Computed values

In experiments on Fe (bcc, Im-3m), the bulk modulus is 173 GPa. At the PBE level, hcp Fe (P63/mmc) shows a bulk modulus of 295 GPa.
According to vdW-DF2, CoNiAs2 (P-3m1) (-2.4% uniaxial strain along [11-20]) has a V/N of 16 Å^3/atom.
Experiment gives In3SbP2 (alloy, F-43m) a highest zone-centre phonon of 295 cm⁻¹ (film, room-temperature Raman scattering). According to PET-OMat-S (machine-learned potential), In3SbP2 (I-4m2, tetragonal) (remark: without LO-TO splitting) has a highest optical phonon frequency at Γ of 282 cm⁻¹.
At the GLLB-SC level, Li2ZnSnSe4 (I-4, tetragonal) (biaxial ε_∥ = -1%, (001) plane) shows a harmonic average of the effective mass of holes over crystal directions of 0.524 m0.
At the PBEsol level, a nanosheet of yttrium oxide bromide shows a calculated E_g^dir of 4.671 eV.
According to PBEsol, ordered Si2.5Ge0.5Sb4 (Pm, monoclinic) has a formation energy from the elements of 0.4 eV/atom.
According to GFN1-xTB (tight binding), B2NAs (P-4m2, tetragonal) (biaxial ε_∥ = +0.5%, (110) plane) has a calculated E_g^dir of 2.256 eV.
At the SevenNet-l3i5 (machine-learned potential) level, YSc2AlN4 (I4/mmm, tetragonal) shows a V/N of 12 Å^3/atom.
At the LDA level, WMoSTe3 (P3m1) (remark: doubtful: the gap is so narrow that the bands may be crossed or inverted) shows a calculated E_g^dir of 0.286 eV.
According to PBE, In2GaAl4P7 (Imm2, orthorhombic) (biaxial ε_∥ = +0.5%, (001) plane) has a lattice parameter a of 3.997 Å, a unit cell dimension b of 28.00 Å, a cell parameter along the c axis of 5.607 Å, a mass density of 3.304 g/cm^3, a mean nearest-neighbour (NN) spacing of 2.411 Å and a minimum distance from In to its nearest neighbors of 2.539 Å.
According to PBE, In5AlN6 (P3m1, trigonal) (biaxial ε_∥ = -0.75%, (0001) plane) has a lattice parameter a of 3.471 Å, a cell parameter along the c axis of 17.17 Å, a mass density of 6.352 g/cm^3, a mean nearest-neighbour (NN) spacing of 2.097 Å, a minimum distance from Al to its nearest neighbors of 1.882 Å and a maximum first-shell bond length around aluminum of 2.069 Å.
At the LDA level, PbSnTe2 (P4/mmm, tetragonal) shows a V/N of 31 Å^3/atom.
According to PBE+U, Ba3Re2MnO9 (P6_3/mmc, hexagonal) has a highest spin magnetic moment among all atomic sites of 4.560 Bohr magnetons.
At the Tersoff (force field) level, ordered Si0.5Ge0.5 (P6_3mc, hexagonal) (biaxial ε_∥ = -1.5%, (11-20) plane) shows a V/N of 21 Å^3/atom.
Experimentally, BeS (F-43m) has a band gap of 5.5 eV. At the PBE0@PBE level, zinc-blende beryllium monosulfide (F-43m, cubic) shows a calculated electronic band gap of 4.8 eV.
According to optB88-vdW, PdNiAs (P-62m, hexagonal) (under uniaxial strain of +1.2% in the [11-20] direction) has an average DOS within approximately ±0.2 eV of the Fermi level of 0.685 states/eV per atom, an energy relative to the unstrained structure of 0.505 meV per atom and a stress along the uniaxial loading direction (positive for tension) of 0.944 GPa.
According to HSE06@PBE, Ag2SnCl6 (Fm-3m, cubic) (fixed K2SnCl6 cell) has a calculated electronic band gap of 3.1 eV.
At the LAK level, HfZrSi2O8 (I-4m2, tetragonal) shows a calculated E_g^dir of 5.596 eV.
According to PBE, TiCr3Al2C2 (P3m1, trigonal) (strained +2.25% in shear between [1-100] and [11-20]) has an average DOS within approximately ±0.2 eV of the Fermi level of 0.612 states/eV per atom.
At the LDA level, a sheet of Al2SeS (+3% biaxial strain in its plane) shows a CBM depth below vacuum of 4.1 eV.
At the PBE+U level, LaGdCr2O6 (P4/mmm) shows a highest spin magnetic moment among all atomic sites of 6.850 Bohr magnetons.
At the PBE+U level, GdNiAl9 (P6_3/mmc, hexagonal) shows a V/N of 18 Å^3/atom.
At the PBEsol level, HfSiC2 (P6_3mc, hexagonal) shows a V/N of 13 Å^3/atom.
According to PBEsol, ordered Hf0.5Zr0.5O2 (Pc, monoclinic) has a V/N of 11 Å^3/atom.
At the HSE06 level, hafnium germanate (I4_1md, tetragonal) (fixed HfSnO4 cell) shows a calculated E_g^dir of 2.556 eV.
At the r2SCAN level, BNT (R3, rhombohedral) (under uniaxial strain of +1.6% in the [0001] direction) (remark: without LO-TO splitting) shows a highest optical phonon frequency at Γ of 813 cm⁻¹.
According to r2SCAN, a nanosheet of ordered In0.5Ga0.5Se has a CBM effective mass of 0.17 m0.
According to PBE+U, barium metavanadate (C222, orthorhombic) has a net magnetic moment μ of 0.0 Bohr magnetons per atom.
According to MACE-MPA-0 (machine-learned potential), LuNbC2 (R-3m, rhombohedral) has an elastic tensor component C44 of 149.2 GPa.
According to PBE, WNbAlN3 (P-6, hexagonal) has a lattice parameter a of 5.063 Å, a cell parameter along the c axis of 2.936 Å, a mass density of 8.809 g/cm^3 and a mean nearest-neighbour (NN) spacing of 1.952 Å.
At the SevenNet-0 (machine-learned potential) level, CuAu-ordered GaP0.5As0.5 (P-4m2, tetragonal) (biaxial ε_∥ = -1%, (001) plane) shows a lowest optical phonon frequency at Γ (imaginary shown as negative) of 96.55 cm⁻¹.
At the PBE+U level, K4CuNiF8 (P4/mmm, tetragonal) shows a formation energy from the elements of -2.7 eV/atom.